{"compound": "AgCu2Bi", "space_group": "Pmmn", "method": "hybrid DFT (HSE06)", "theoretical band gap [eV]": 0.00}
{"compound": "AlInSe2", "space_group": "C2/m, No. 12", "system": "on the lattice of InAlS2", "method": "hybrid DFT (HSE06)", "theoretical band gap [eV]": 0.00}
{"compound": "K4Pb2S2TeSe", "space_group": "Pm", "method": "evGW0@r2SCAN", "theoretical band gap [eV]": 2.25}
{"compound": "MgCdZn2S4", "space_group": "P-42m", "system": "-1% biaxial strain in the (001) plane", "method": "hybrid DFT (HSE06)", "theoretical band gap [eV]": 3.15}
{"compound": "TbRu2B2", "space_group": "I4/mmm", "system": "on the lattice of TbFe2B2", "method": "hybrid DFT (HSE06)", "theoretical band gap [eV]": 0.00}
{"compound": "ferroelectric lithium metatantalate", "space_group": "R3c, No. 161", "method": "hybrid DFT (HSE06)", "theoretical band gap [eV]": 4.92, "measured": "band gap = 4.7 eV"}
{"compound": "PdPtTe4", "space_group": "P-3m1, No. 164", "method": "DFT (r2SCAN)", "theoretical band gap [eV]": 0.00}
{"compound": "Be2SSe", "space_group": "P-4m2, No. 115", "method": "DD-r2SCANH", "theoretical band gap [eV]": 3.96}
{"compound": "barium silicofluoride", "space_group": "R-3m, No. 166", "method": "TM", "theoretical band gap [eV]": 7.79}
{"compound": "Zn3CdS4", "space_group": "Pmm2, No. 25", "method": "hybrid DFT (HSE06)", "theoretical band gap [eV]": 2.91, "measured": "Cd0.25Zn0.75S (alloy, P63mc): band gap = 3.2 eV (film, optical absorption)"}
{"compound": "B2NP", "space_group": "P-4m2", "system": "+2.4% biaxial strain in the (001) plane, other dimensions held", "method": "HSE06@PBE", "theoretical band gap [eV]": 1.35}
{"compound": "Sn2PbFe3", "space_group": "P6/mmm, No. 191", "method": "hybrid DFT (HSE06)", "remark": "not the ground state", "theoretical band gap [eV]": 0.00}
{"compound": "Ba6Sn2PbGe3", "space_group": "C2", "method": "hybrid DFT (HSE06)", "theoretical band gap [eV]": 0.00}
{"compound": "Al3AgSc4", "space_group": "I4/mmm, No. 139", "method": "HISS", "theoretical band gap [eV]": 0.00}
{"compound": "ZnIn", "space_group": "I4_1/amd, No. 141", "method": "AM05", "theoretical band gap [eV]": 0.00}
{"compound": "InGaAl4P2As4", "space_group": "Cm", "system": "+3% biaxial strain in the (100) plane, other dimensions held", "method": "LC-ωPBE", "theoretical band gap [eV]": 6.36}
{"compound": "RuTiCN", "space_group": "R-3m, No. 166", "method": "hybrid DFT (HSE06)", "theoretical band gap [eV]": 0.00}
{"compound": "ScZn3GaO6", "space_group": "R3m", "method": "PBE0", "theoretical band gap [eV]": 4.10}
{"compound": "VSnHf2Se8", "space_group": "P3m1, No. 156", "method": "vdW-DF-cx", "theoretical band gap [eV]": 0.00}
{"compound": "SbSO", "space_group": "I4/mmm", "system": "+2% uniaxial strain along [110]", "method": "r2SCAN-L", "theoretical band gap [eV]": 0.00}
{"compound": "NbPbO3", "space_group": "Pm-3m, No. 221", "method": "hybrid DFT (HSE06)", "theoretical band gap [eV]": 0.00}
{"compound": "Au2W3Ti3", "space_group": "R32, No. 155", "method": "hybrid DFT (HSE06)", "theoretical band gap [eV]": 0.00}
{"compound": "YScCu2Ga2", "space_group": "P-3m1", "system": "at 3 GPa", "method": "vdW-DF3-opt1", "theoretical band gap [eV]": 0.00}
{"compound": "dinickel boride", "space_group": "P6_3/mmc, No. 194", "system": "on the lattice of Pt2B", "method": "hybrid DFT (HSE06)", "theoretical band gap [eV]": 0.00, "measured": "unstrained Ni2B (I4/mcm): band gap = 0 eV (metallic, no gap)"}
{"compound": "LaAuGa6", "space_group": "P4/mmm", "system": "+2% biaxial strain in the (100) plane, other dimensions held", "method": "hybrid DFT (HSE06)", "theoretical band gap [eV]": 0.00}
{"compound": "YHBrI", "space_group": "P6_3mc, No. 186", "system": "-1% uniaxial strain along [0001]", "method": "MGGAC", "theoretical band gap [eV]": 3.99}
{"compound": "Sr3BaSbBr5", "space_group": "Imm2, No. 44", "system": "-1.6% biaxial strain in the (010) plane", "method": "hybrid DFT (HSE06)", "theoretical band gap [eV]": 1.99}
{"compound": "Ti2SrCa2O7", "space_group": "I4/mmm, No. 139", "method": "DFT-PBEsol", "theoretical band gap [eV]": 1.83}
{"compound": "TiCuAl6", "space_group": "P4/mmm", "method": "HISS", "theoretical band gap [eV]": 0.00}
{"compound": "AlAgSiSe4", "space_group": "I-4, No. 82", "method": "hybrid DFT (HSE06)", "theoretical band gap [eV]": 3.12}
{"compound": "PtRb2Te2", "space_group": "Immm, No. 71", "method": "DD-RSH-CAM", "theoretical band gap [eV]": 2.01}
{"compound": "Zn2HgSe3", "space_group": "Cc, No. 9", "method": "DD-r2SCANH", "theoretical band gap [eV]": 1.54}